DFT results

NiAl2O4 spinel by r2SCAN -> V/N 9.4 Å^3/atom
La8Sc7AlO24 in P-1 by HSE06 -> V/N 13.0 Å^3/atom
MnGa2F6 in C2/c by r2SCAN+U -> V/N 14.9 Å^3/atom
V5Ge3B in P6_3/mcm by r2SCAN -> V/N 12.7 Å^3/atom
CaPtGe in Pnma by r2SCAN -> V/N 19.6 Å^3/atom; vs experiment: volume 19.59 Å³/atom (diffraction)
ScTaO4 in C2/c by r2SCAN -> V/N 11.0 Å^3/atom
Sr3Bi4 in Cmcm by r2SCAN -> V/N 36.2 Å^3/atom
Y3N2 in R-3m by optB86b-vdW -> V/N 18.2 Å^3/atom
Pr2Ni2Cd in Cmmm by r2SCAN -> V/N 22.4 Å^3/atom; vs experiment: Pr2Ni2Cd (P4/mbm): volume 21.60 Å³/atom (diffraction)
Zr6NiAl2 in P-62m by r2SCAN -> V/N 20.3 Å^3/atom
TiSnO4 in I4_1md, no spin by r2SCAN+U+rVV10 -> V/N 11.2 Å^3/atom
Ce2MgSi2 in P4/mbm by r2SCAN -> V/N 24.0 Å^3/atom
As5Se8 in F-43m by r2SCAN+rVV10 -> V/N 25.8 Å^3/atom
Ti8W2Os in C2/m, no spin by r2SCAN -> V/N 16.2 Å^3/atom
Sc5Se4 in I4/m by r2SCAN -> V/N 23.2 Å^3/atom
Zn2GeSiAs4 in I-4 by r2SCAN -> V/N 22.0 Å^3/atom